At the SevenNet-l3i5+D3(BJ) (machine-learned potential) level, Ba$_2$LuPO$_6$ (space group Fm$\bar{3}$m, no. 225) shows a VRH shear modulus G of 86.40 GPa, a Hill Young's modulus E$_H$ of 224.1 GPa, a ν$_H$ of 0.297, a longitudinal wave speed c$_L$ in a polycrystal of 6.320 km/s, a transverse acoustic velocity v$_T$ in polycrystalline form of 3.398 km/s and a θ$_D$ from the mean sound velocity of 482.9 K.
At the PET-MAD-S 1.6 (machine-learned potential) level, ScGaO$_3$ (space group R32, no. 155) shows a VRH shear modulus G of 89.65 GPa, a Hill Young's modulus E$_H$ of 234.6 GPa, a C11 of 350.0 GPa, a C12 of 164.8 GPa, a C13 of 128.7 GPa and a C33 of 302.3 GPa.
According to vdW-DF, Na$_2$LiRhCl$_6$ (space group R3, no. 146) has a VRH shear modulus G of 9.32 GPa, a Hill Young's modulus E$_H$ of 23.74 GPa, a C11 of 37.61 GPa, a C12 of 12.78 GPa and a C13 of 9.02 GPa.
At the PET-OMat-S (machine-learned potential) level, TaCoAl$_5$ (space group P4/mmm, no. 123) shows a VRH shear modulus G of 69.10 GPa, a Hill Young's modulus E$_H$ of 173.3 GPa, a C11 of 198.7 GPa, a C12 of 70.30 GPa, a C13 of 73.56 GPa and a C33 of 229.0 GPa.
In the lab, HfO2 (P21/c) at ambient pressure shows a shear modulus of 109.2 GPa (powder, sonic resonance at room temperature), a Young's modulus of 283.6 GPa (powder, sonic resonance at room temperature) and a Debye temperature of 484 K (polycrystal, from elastic constants, from sonic-resonance elastic moduli). In the lab, HfO2 (phase not stated) at ambient pressure shows a Poisson's ratio of 0.2. At the PET-OMAD-S (machine-learned potential) level, monoclinic hafnia (external pressure of 4 GPa) shows a VRH shear modulus G of 107.7 GPa, a Hill Young's modulus E$_H$ of 269.7 GPa, a ν$_H$ of 0.253, a longitudinal wave speed c$_L$ in a polycrystal of 5.547 km/s, a transverse acoustic velocity v$_T$ in polycrystalline form of 3.192 km/s and a θ$_D$ from the mean sound velocity of 474.2 K.
According to PET-MAD-S 1.6 (machine-learned potential), Cs$_2$K$_2$BeBi$_2$ (space group R$\bar{3}$m, no. 166) has a VRH shear modulus G of 3.30 GPa, a Hill Young's modulus E$_H$ of 9.00 GPa, a C11 of 18.76 GPa, a C12 of 6.88 GPa, a C13 of 6.26 GPa and a C33 of 22.06 GPa.
According to MACE-MPA-0 (machine-learned potential), Ti$_4$TaMo$_3$Al$_2$ (space group P4mm, no. 99) has a VRH shear modulus G of 51.50 GPa, a Hill Young's modulus E$_H$ of 138.1 GPa, a C11 of 242.9 GPa, a C12 of 117.3 GPa, a C13 of 98.69 GPa and a C33 of 200.5 GPa.
At the PET-OMAD-S+D3(BJ) (machine-learned potential) level, TlMgInI$_2$Br$_4$ (space group C2, no. 5) shows a VRH shear modulus G of 6.63 GPa, a Hill Young's modulus E$_H$ of 18.09 GPa, a ν$_H$ of 0.364, a longitudinal wave speed c$_L$ in a polycrystal of 2.449 km/s, a transverse acoustic velocity v$_T$ in polycrystalline form of 1.133 km/s and a θ$_D$ from the mean sound velocity of 118.8 K.
According to DFT-PBEsol, Hf$_2$Ti$_2$As (space group P$\bar{3}$m1, no. 164) has a VRH shear modulus G of 32.69 GPa, a Hill Young's modulus E$_H$ of 89.23 GPa, a C11 of 142.6 GPa, a C12 of 91.13 GPa, a C13 of 85.85 GPa and a C33 of 183.4 GPa.
According to EAM (force field), TaW$_2$Ti (space group Pm, no. 6) has a VRH shear modulus G of 93.48 GPa, a Hill Young's modulus E$_H$ of 242.9 GPa, a ν$_H$ of 0.299, a longitudinal wave speed c$_L$ in a polycrystal of 4.711 km/s, a transverse acoustic velocity v$_T$ in polycrystalline form of 2.522 km/s and a θ$_D$ from the mean sound velocity of 327.1 K.
According to PET-OMat-S (machine-learned potential), Cd2HgZnS4 (space group Cm) has a VRH shear modulus G of 20.12 GPa, a Hill Young's modulus E$_H$ of 53.81 GPa, a ν$_H$ of 0.337, a longitudinal wave speed c$_L$ in a polycrystal of 3.969 km/s, a transverse acoustic velocity v$_T$ in polycrystalline form of 1.968 km/s and a θ$_D$ from the mean sound velocity of 225.7 K.
At the DFT-PBEsol level, Cd5MgSe3Te3 (space group P3m1) shows a VRH shear modulus G of 13.64 GPa, a Hill Young's modulus E$_H$ of 37.14 GPa, a C11 of 63.65 GPa, a C12 of 37.17 GPa and a C13 of 31.69 GPa.
According to DFT-PBEsol, CaAs$_2$O$_6$ (space group P$\bar{3}$1m, no. 162) has a VRH shear modulus G of 66.28 GPa, a Hill Young's modulus E$_H$ of 168.9 GPa, a C11 of 300.6 GPa, a C12 of 120.2 GPa and a C13 of 58.15 GPa.
According to DFT-PBEsol, Na2La2Se3S (space group Cm) has a VRH shear modulus G of 21.70 GPa, a Hill Young's modulus E$_H$ of 54.42 GPa, a highest phonon frequency at q = 0 for the cell used in the calculation of 211.3 1/cm, an E$_{mix}$ (ref. NaLaSe$_2$ and NaLaS$_2$, both R$\bar{3}$m) of 2.840 meV/atom, a ν$_H$ of 0.254 and a longitudinal wave speed c$_L$ in a polycrystal of 3.796 km/s.
At the PET-OMat-S+D3(BJ) (machine-learned potential) level, ZrTe2S6 (space group C2/m) shows a VRH shear modulus G of 18.23 GPa, a Hill Young's modulus E$_H$ of 46.11 GPa and a ν$_H$ of 0.265.
According to EAM (force field), Pt$_8$Ag (space group I4/mmm, no. 139) has a VRH shear modulus G of 63.39 GPa, a Hill Young's modulus E$_H$ of 176.4 GPa, a C11 of 361.1 GPa, a C12 of 206.8 GPa, a C13 of 240.7 GPa and a C33 of 333.8 GPa.
At the PET-OMat-S (machine-learned potential) level, YCrF$_6$ (space group R$\bar{3}$, no. 148) shows a VRH shear modulus G of 36.88 GPa, a Hill Young's modulus E$_H$ of 94.87 GPa, a C11 of 122.8 GPa, a C12 of 33.29 GPa, a C13 of 64.24 GPa and a C33 of 97.25 GPa.
According to DFT-PBEsol, ZrTiAl$_6$ (space group P4/mmm, no. 123) has a VRH shear modulus G of 72.84 GPa, a Hill Young's modulus E$_H$ of 179.1 GPa, a C11 of 192.4 GPa, a C12 of 70.99 GPa, a C13 of 68.73 GPa and a C33 of 191.7 GPa.
At the Stillinger-Weber (force field) level, Zn$_3$HgS$_3$Te (space group Pmm2, no. 25) shows a VRH shear modulus G of 21.42 GPa, a Hill Young's modulus E$_H$ of 59.07 GPa, a ν$_H$ of 0.379, a longitudinal wave speed c$_L$ in a polycrystal of 4.435 km/s, a transverse acoustic velocity v$_T$ in polycrystalline form of 1.959 km/s and a θ$_D$ from the mean sound velocity of 231.2 K.
At the SevenNet-l3i5 (machine-learned potential) level, Ge5S3Te2 (space group C2/m) shows a VRH shear modulus G of 27.58 GPa, a Hill Young's modulus E$_H$ of 68.85 GPa, a ν$_H$ of 0.248, a longitudinal wave speed c$_L$ in a polycrystal of 3.986 km/s, a transverse acoustic velocity v$_T$ in polycrystalline form of 2.307 km/s and a θ$_D$ from the mean sound velocity of 268.5 K.
At the MACE-MPA-0 (machine-learned potential) level, GaNbO4 (space group F-43m) shows a VRH shear modulus G of 16.20 GPa, a Hill Young's modulus E$_H$ of 45.44 GPa, a C11 of 90.50 GPa, a C12 of 71.02 GPa, a C44 of 22.78 GPa and a ν$_H$ of 0.402.
According to DFT-PBEsol, ScNbAl$_4$ (space group F$\bar{4}$3m, no. 216) has a VRH shear modulus G of 97.76 GPa, a Hill Young's modulus E$_H$ of 230.3 GPa, a C11 of 257.1 GPa, a C12 of 50.34 GPa, a C44 of 94.20 GPa and a ν$_H$ of 0.178.
According to DFT (LDA), SnPb$_5$Te$_6$ (space group P$\bar{3}$1m, no. 162) has a VRH shear modulus G of 22.33 GPa, a Hill Young's modulus E$_H$ of 57.70 GPa, a highest phonon frequency at q = 0 for the cell used in the calculation of 110.8 1/cm, a ν$_H$ of 0.292, a longitudinal wave speed c$_L$ in a polycrystal of 3.043 km/s and a transverse acoustic velocity v$_T$ in polycrystalline form of 1.649 km/s.
According to MACE-MPA-0 (machine-learned potential), In$_2$ZnHfN$_4$ (space group Pm, no. 6) has a VRH shear modulus G of 48.03 GPa, a Hill Young's modulus E$_H$ of 127.4 GPa, a ν$_H$ of 0.326, a longitudinal wave speed c$_L$ in a polycrystal of 5.025 km/s, a transverse acoustic velocity v$_T$ in polycrystalline form of 2.552 km/s and a θ$_D$ from the mean sound velocity of 346.0 K.
At the DFT-PBEsol level, GaAl$_3$AsP$_2$Sb (space group Amm2, no. 38) shows a VRH shear modulus G of 39.33 GPa, a Hill Young's modulus E$_H$ of 99.59 GPa, a highest phonon frequency at q = 0 for the cell used in the calculation of 412.1 1/cm, an E$_{mix}$ (ref. GaAl$_3$As$_3$Sb and GaAl$_3$P$_3$Sb, both Amm2) of -2.499 meV/atom, a ν$_H$ of 0.266 and a Vickers hardness (empirical model) of 5.939 GPa.
At the SevenNet-0+D3(BJ) (machine-learned potential) level, InGa$_3$TeSe$_2$S (space group Cm, no. 8) shows a VRH shear modulus G of 12.56 GPa, a Hill Young's modulus E$_H$ of 32.59 GPa, a highest phonon frequency at q = 0 for the cell used in the calculation of 281.3 1/cm, an E$_{mix}$ (ref. In$_4$TeSe$_2$S and Ga$_4$TeSe$_2$S, both Cm) of 5.256 meV/atom and a ν$_H$ of 0.297.
According to PET-OMat-S (machine-learned potential), PrAgGa$_2$Al (space group I$\bar{4}$m2, no. 119) has a VRH shear modulus G of 43.53 GPa, a Hill Young's modulus E$_H$ of 109.5 GPa, a C11 of 123.8 GPa, a C12 of 38.57 GPa, a C13 of 55.60 GPa and a C33 of 135.6 GPa.
According to PET-OMAD-S (machine-learned potential), Al$_3$PAsSb (space group Cm, no. 8) has a VRH shear modulus G of 35.29 GPa, a Hill Young's modulus E$_H$ of 89.67 GPa, a ν$_H$ of 0.271, a Vickers hardness (empirical model) of 5.329 GPa, a longitudinal wave speed c$_L$ in a polycrystal of 5.596 km/s and a transverse acoustic velocity v$_T$ in polycrystalline form of 3.139 km/s.
At the DFT-PBEsol level, Li$_2$CdSiSeTe$_3$ (space group Cm, no. 8) shows a VRH shear modulus G of 11.66 GPa, a Hill Young's modulus E$_H$ of 31.11 GPa, a ν$_H$ of 0.334, a longitudinal wave speed c$_L$ in a polycrystal of 3.193 km/s and a transverse acoustic velocity v$_T$ in polycrystalline form of 1.595 km/s.
According to PET-OMAD-S (machine-learned potential), Hg$_5$SSe$_4$ (space group R3m, no. 160) has a VRH shear modulus G of 13.56 GPa, a Hill Young's modulus E$_H$ of 37.38 GPa, a C11 of 75.11 GPa, a C12 of 41.34 GPa, a C13 of 36.32 GPa and a C33 of 80.42 GPa.
According to DFT-HSE06, CaScGa (space group P4/nmm, no. 129) has a VRH shear modulus G of 24.75 GPa, a Hill Young's modulus E$_H$ of 62.60 GPa, a C11 of 94.83 GPa, a C12 of 1.58 GPa, a C13 of 34.21 GPa and a C33 of 70.42 GPa.
At the PET-OMAD-S (machine-learned potential) level, Zn6SeSTe4 (space group I222) shows a VRH shear modulus G of 30.52 GPa, a Hill Young's modulus E$_H$ of 78.30 GPa, a ν$_H$ of 0.283, a longitudinal wave speed c$_L$ in a polycrystal of 4.060 km/s, a transverse acoustic velocity v$_T$ in polycrystalline form of 2.235 km/s and a θ$_D$ from the mean sound velocity of 260.9 K.